First-principles data

Task: estimate the BLYP result for B2 IrAl.
Answer: ΔEf -1.03 eV/atom
As measured, it has a formation enthalpy of -185.5 kJ/mol (powder, direct synthesis calorimetry).